Calculated properties

Compound & Symmetry & Theory & Remark & Result & experimental value \\
\hline
rock salt CaSe & Fm-3m, #225 & HSE06+D3 & - & elastic constant C33 136 GPa; elastic constant C44 29.5 GPa; elastic constant C66 29.5 GPa & - \\
Eu$_{3}$Sb$_{4}$S$_{9}$ & Pnma, #62 & r²SCANh & - & energy of formation -1.13 eV/atom & - \\
α-MnMoO$_{4}$ & - & B3LYP & - & energy of formation -2.23 eV/atom & formation enthalpy -1190 kJ/mol (298 K, thermochemical tables) \\
A15 Nb3Al & Pm-3n & revPBE & - & lattice constant a 5.219 Å & a = 5.187 Å (Cr3Si type, as cast) \\
orthorhombic CsPbBr$_{3}$ & - & vdW-DF3-opt2 & it relaxed far from the starting structure & volume 39.0 Å³/atom & volume 39.66 Å³/atom (293 K, diffraction) \\
A15 Nb3Ge & Pm-3n & vdW-DF3-opt2 & - & energy of formation -0.29 eV/atom & - \\
GdAg2 & I4/mmm & rev-vdW-DF2 & - & spin moment of Gd 6.98 μB & - \\
Y$_{5}$Sn$_{3}$ & P6$_{3}$/mcm, #193 & B3LYP & - & lattice constant a 9.006 Å; lattice constant c 6.676 Å & a = 8.902, c = 6.536 Å (diffraction) \\